First-principles data

| formula | symmetry | case | measured | theory | remark | result |
|---|---|---|---|---|---|---|
| CdZn2S2Se | C222 | - | - | HISS | - | lowest q = 0 optical phonon frequency ν_opt (minus sign if imaginary) 36.72 cm-1 |
| tetragonal KNbO3 | - | - | KNbO3 (orthorhombic perovskite, Amm2): highest zone-centre phonon = 600 cm⁻¹ (ceramic, 300 K, Raman) | DFT (r2SCAN) | without LO-TO splitting | maximum zone-center phonon frequency (no LO-TO splitting) 619 cm-1 |
| NiAs-type BeTe | P6_3/mmc | - | - | DFT (r2SCAN) | - | electronic density of states near the Fermi level (within about 0.2 eV) 0.142 states/eV per atom; total energy per atom referenced to the zinc-blende (B3) structure 569.5 meV atom⁻¹ |
| Cd4SSeTe2 | P-42m | +2.25% shear strain between [001] and [100] | - | PBE0 | - | calculated smallest direct gap 1.831 eV |
| BeCdSe2 | Pmn2_1 | - | - | DFT-PBEsol | doubtful | orientationally averaged effective hole mass (harmonic average) 0.712 m0 |
| ordered Mo1.5W0.5O3 | R3 | - | - | DFT-PBEsol | - | K0 301 GPa |
| Ta2Pt3 | I4/mmm | - | - | PET-OMat-S (machine-learned potential) | without LO-TO splitting | maximum zone-center phonon frequency (no LO-TO splitting) 171 cm-1 |
| Pb2HfTiO6 | Cm | - | - | PBEsol+U | - | K0 116 GPa |
| MgTiGa2 | P4/mmm | ε_[001] = -0.8%, uniaxial | - | MS2 | - | calculated bandgap energy 0.0 eV |
| Pb5SnTe6 | C2/m | - | - | N12 | doubtful | electron band mass 0.13 m0 |
| Na3VS2Se2 | Cmm2 | - | - | DFT (r2SCAN) | - | electron band mass 3.03 m0 |
| Pb3Sn2SeTe4 | I4mm | +2.4% uniaxial strain along [100], other dimensions held | - | PET-OMAD-S (machine-learned potential) | - | energy relative to the unstrained structure 3.841 meV atom⁻¹; uniaxial stress σ (positive in tension) 1.593 GPa |